- CuAgAl2S3Te in No. 1: DD-RSH-CAM theoretical VBM–CBM gap 2.74 eV
- ordered LiHf0.25Ti0.75RhPb in No. 215: DFT-HSE06 theoretical VBM–CBM gap 1.49 eV
- CdSiSbAs in No. 24: GW (G₀W₀@HSE06) theoretical VBM–CBM gap 0.96 eV
- BaCdBiF, (100) thin film, ca. 9 Å thick, in the ordered crystal's own setting, outermost Bi sites occupied by As: DFT-HSE06 theoretical VBM–CBM gap 1.01 eV
- Ca2AgGaN(001) in No. 11, film thickness 7.4 Å: HSE12s theoretical VBM–CBM gap 0.00 eV
- Pd3Au3Ag in P63/m, (0001) surface, 11.7 Å film: BEEF-vdW theoretical VBM–CBM gap 0.00 eV
- PdNi5 in P-3m1, (10-10) surface, 11.0 Å film: DFT-HSE06 theoretical VBM–CBM gap 0.00 eV
- Nb5V in No. 12: HISS+SOC theoretical VBM–CBM gap 0.00 eV
- Janus SnSSe, nanosheet, 1-layer: DFT (LDA) theoretical VBM–CBM gap 0.88 eV [lab value: SnSSe (alloy, P-3m1): band gap = 1.59 eV (nanostructure, diffuse reflectance)]
- IrAgAuZn6 in Cm: DFT-PBEsol theoretical VBM–CBM gap 0.00 eV
- B2NP in Pmn21: HISS theoretical VBM–CBM gap 1.50 eV
- Y3C2, (11-20) thin film, ~7 Å thick, outermost Y replaced by Lu: rVV10 theoretical VBM–CBM gap 0.00 eV
- Sr2CaAu2 in P4/mbm: DFT-HSE06 theoretical VBM–CBM gap 0.00 eV
- HfTi2N(100) in No. 65, film thickness 11.4 Å: WC theoretical VBM–CBM gap 0.00 eV
- UPAs in No. 129: PBEsol+SOC theoretical VBM–CBM gap 0.00 eV
- Sr2OsH6(110) in No. 225, film thickness 5.3 Å: TASK (remark: doubtful) theoretical VBM–CBM gap 3.14 eV
- MgPtPd4 in Cmmm, (010) surface, 17.4 Å film: SOGGA theoretical VBM–CBM gap 0.00 eV
- Pd6ZnSi in No. 139: HSE03 theoretical VBM–CBM gap 0.00 eV
- Sc2S3 in Fddd, (100) surface, 3.7 Å film: DFT-HSE06 theoretical VBM–CBM gap 2.90 eV [lab value: bulk Sc2S3 (Fddd): band gap = 2.8 eV]
- Sc3P2 in Pnma, (010) surface, 3.7 Å film: r2SCAN+D3(BJ)-ATM theoretical VBM–CBM gap 0.00 eV
- CsHgBiF6 in P312: DFT-PBEsol theoretical VBM–CBM gap 3.39 eV
- RbNa2P in Pmmn: DFT-HSE06 theoretical VBM–CBM gap 0.79 eV
- Ag2Cu7 in P-31m, (11-20) surface, 9.1 Å film: DFT-r2SCAN theoretical VBM–CBM gap 0.00 eV
- WPt5Zn4(110) in No. 123, film thickness 3.9 Å: DFT-HSE06 theoretical VBM–CBM gap 0.00 eV
- Cd3ZnS3Te in Cm: DFT-HSE06 theoretical VBM–CBM gap 1.19 eV
- Y2ZnIn, (110) thin film, ~10 Å thick, outermost In replaced by Pb: DFT-HSE06 theoretical VBM–CBM gap 0.00 eV
- Nb2Mo3 in C2/m, (100) surface, 19.4 Å film: DFT-PBEsol theoretical VBM–CBM gap 0.00 eV
- ZrTiN in No. 59: DFT-HSE06 theoretical VBM–CBM gap 0.00 eV
- HfPd2Si2(100) in No. 139, film thickness 5.8 Å: DFT-PBEsol theoretical VBM–CBM gap 0.00 eV
- ordered CoNiGe0.5Si1.5(110) in No. 42, film thickness 11.0 Å: HISS theoretical VBM–CBM gap 0.00 eV
- PdNi2(10-10) in No. 164, film thickness 9.0 Å: vdW-DF2 theoretical VBM–CBM gap 0.00 eV
- copper metavanadate(110) in No. 2, film thickness 9.6 Å: DFT-HSE06 theoretical VBM–CBM gap 3.09 eV